{"compound": "monoclinic MgIn", "space_group": "C2/m", "method": "DFT (r2SCAN)", "mean distance from the In site to its 11 nearest neighbours [Å]": 3.195}
{"compound": "orthorhombic IrCu2Al4", "space_group": "Cmmm", "method": "AM05", "remark": "doubtful: it includes the strain energy of another functional's geometry", "formation energy [eV/atom]": -0.5}
{"compound": "monoclinic MgCdZn2Se2S2", "space_group": "Cm", "method": "hybrid DFT (HSE06)", "remark": "without LO-TO splitting", "highest zone-center phonon frequency [cm-1]": 344}
{"compound": "FeIr4Cd3", "space_group": "P4/mmm", "method": "DFT (r2SCAN)", "density of states within about 0.2 eV of the Fermi level [states/eV per atom]": 0.602, "spin polarisation near the Fermi level [%]": -7.55, "shear modulus (Hill average) [GPa]": 64.53, "Young's modulus (Hill average) [GPa]": 174.3, "elastic constant C11 [GPa]": 314.9, "elastic constant C12 [GPa]": 95.48}
{"compound": "MoCo3NiSi7", "space_group": "Pmm2", "method": "DFT-PBEsol", "volume [Å³/atom]": 13}
{"compound": "orthorhombic Al3Sb2Se", "space_group": "Immm", "system": "on the lattice of Sc3Sb2Se", "method": "DFT (r2SCAN)", "elastic Debye temperature [K]": 322.2}
{"compound": "trigonal MgBi2O6", "space_group": "P-31m", "method": "rSCAN", "volume [Å³/atom]": 13}
{"compound": "tetragonal YSc2InAs", "space_group": "P4/mmm", "method": "hybrid DFT (HSE06)", "computed band gap [eV]": 0.0}
{"compound": "carbon tetrabromide phase II", "system": "at 6 GPa", "method": "rVV10", "computed band gap [eV]": 2.1}
{"compound": "MnSeO4", "space_group": "Cmcm", "system": "-2.25% biaxial strain in the (001) plane, other dimensions held", "method": "DFT-PBEsol", "largest spin moment on one atom [μB]": 4.418, "energy relative to the unstrained cell [meV/atom]": 8.473, "mean in-plane stress, positive in tension [GPa]": -4.329, "experiment": "unstrained MnSeO4 (α, NiSO4 type, Cmcm): ordered moment = 4.76 μB (for Mn, 5 K, neutron diffraction)"}
{"compound": "In2PdAu3Sn3", "space_group": "P3m1", "method": "r2SCAN+rVV10", "formation energy [eV/atom]": -0.2}
{"compound": "rhombohedral Sr2CuGe", "space_group": "R3m", "method": "DFT (r2SCAN)", "remark": "doubtful: differences from other cells or methods may come from unequal k-meshes, smearings or other settings", "shear modulus (Hill average) [GPa]": 9.55, "Young's modulus (Hill average) [GPa]": 24.99, "elastic constant C11 [GPa]": 53.19, "elastic constant C12 [GPa]": 4.18, "elastic constant C13 [GPa]": 15.78, "elastic constant C33 [GPa]": 24.52}
{"compound": "triclinic K2H4CoS2O10", "space_group": "P-1", "method": "LDA+U", "largest spin moment on one atom [μB]": 2.647}
{"compound": "orthorhombic LiMnPO", "space_group": "Pmma", "method": "DFT-PBEsol", "net magnetic moment [μB/atom]": 0.0}
{"compound": "tetragonal Ta5Re3", "space_group": "P4/mmm", "method": "DFT-PBEsol", "bulk modulus [GPa]": 276}
{"compound": "trigonal RbNaRuF6", "space_group": "P312", "method": "WC", "net magnetic moment [μB/atom]": 0.2}
{"compound": "NaTaO3", "space_group": "Fd-3m", "method": "MACE-MPA-0+D3(BJ) (machine-learned potential)", "volume [Å³/atom]": 14, "experiment": "NaTaO3 (Pnma): volume = 11.74 Å³/atom (diffraction)"}
{"compound": "tetragonal WIrNi2", "space_group": "I4/mmm", "method": "DFT (r2SCAN)", "formation energy [eV/atom]": -0.1}
{"compound": "hexagonal BaAuSn", "space_group": "P63/mmc", "method": "SG4", "volume [Å³/atom]": 31}
{"compound": "tetragonal UPt2In", "space_group": "I4/mmm", "system": "+3% biaxial strain in the (001) plane", "method": "hybrid DFT (HSE06)", "net magnetic moment [μB/atom]": 0.0}
{"compound": "monoclinic AuSnAs", "space_group": "C2", "method": "DFT-PBEsol", "volume [Å³/atom]": 24}
{"compound": "cubic Cr4PdAlS8", "space_group": "F-43m", "system": "spins tetrahedral", "method": "DFT (LDA)", "largest spin moment on one atom [μB]": 2.320, "energy relative to the parallel start [meV per Cr atom]": 39.23}
{"compound": "UO2F2", "space_group": "R-3m", "method": "DFT (LDA)", "hole mass (harmonic mean over directions) [m_e]": 4.172}
{"compound": "cubic MgVRh2", "space_group": "Fm-3m", "method": "PBEsol+DMFT", "largest lasting moment of a d shell in the paramagnet [μB]": 0.736, "largest instantaneous moment of a d shell [μB]": 1.997, "mass enhancement of the quasiparticles": 1.472}